DFT-r2SCAN gives Mn₅Ga₃Ge₂ (Cmcm) (remark: the magnetic order is undecided) a largest atomic moment of 3.52 μB, a magnetisation of 0.00 T, a size of the spin polarisation at Fermi level of 0.00 % and a lead of parallel spins over the best other order of -15 meV per magnetic atom.
r2SCAN+U predicts that Zn₂Mn₃O₈ (P6₃mc) has a largest atomic moment of 2.62 μB, a magnetisation of 0.79 T and a lead of parallel spins over the best other order of 1 meV per magnetic atom.
DFT-HSE06 gives GdInO3 (P63cm) (remark: the magnetic order is undecided) a largest atomic moment of 6.89 μB, a magnetisation of 0.38 T and a lead of parallel spins over the best other order of -2 meV per magnetic atom.
DFT-r2SCAN predicts that MnFeGa (P6₃/mmc) has a largest atomic moment of 3.49 μB, a magnetisation of 1.75 T, a size of the spin polarisation at Fermi level of 70 % and a lead of parallel spins over the best other order of 29 meV per magnetic atom.
As measured, Mn3GaC (Pm-3m) has an ordered moment of 1.54 μB (powder, for Mn, 150 K, neutron diffraction) and a saturation moment per atom of 0.6622 μB (powder, in a saturating field, 4.2 K, high-field magnetisation). DFT-r2SCAN predicts that Mn3GaC (Pm-3m) has a largest atomic moment of 3.07 μB, a magnetisation of 0.00 T, a size of the spin polarisation at Fermi level of 0.00 % and a lead of parallel spins over the best other order of -16 meV per magnetic atom.
DFT-r2SCAN gives Dy3Co2Si3 (Cmcm) (remark: 4f moments left out) a largest atomic moment of 1.15 μB, a magnetisation of 0.00 T, a size of the spin polarisation at Fermi level of 0.00 % and a lead of parallel spins over the best other order of -6 meV per magnetic atom.
DFT-HSE06 gives BaCoTeO₆ (P312) (remark: the magnetic order is undecided) a largest atomic moment of 0.93 μB, a magnetisation of 0.00 T and a lead of parallel spins over the best other order of 0.0 meV per magnetic atom.
r2SCAN+U gives Ba₃Fe₂O₆ (I4/mmm) a largest atomic moment of 3.72 μB, a magnetisation of 0.00 T and a lead of parallel spins over the best other order of -168 meV per magnetic atom.
Measurements on Fe2O3 (Ia-3) find an ordered moment of 4.02 μB (for Fe, 10 K, neutron powder diffraction). Measurements on Fe2O3 (γ, spinel, Fd-3m) find a saturation magnetisation of 0.5 T. DFT-r2SCAN predicts that β-Fe₂O₃ has a largest atomic moment of 3.81 μB, a magnetisation of 0.00 T and a lead of parallel spins over the best other order of -214 meV per magnetic atom.
DFT-r2SCAN gives EuNi₂Ga₃ (P6/mmm) a largest atomic moment of 6.71 μB, a magnetisation of 0.00 T, a size of the spin polarisation at Fermi level of 0.00 % and a lead of parallel spins over the best other order of -6 meV per magnetic atom.
DFT-r2SCAN gives MnRh₄Ge₂ (R3̄m) a largest atomic moment of 3.75 μB, a magnetisation of 0.00 T, a size of the spin polarisation at Fermi level of 0.00 % and a lead of parallel spins over the best other order of -36 meV per magnetic atom.
DFT-r2SCAN predicts that trirutile Ta₂VO₆ has a largest atomic moment of 2.06 μB, a magnetisation of 0.00 T and a lead of parallel spins over the best other order of -16 meV per magnetic atom.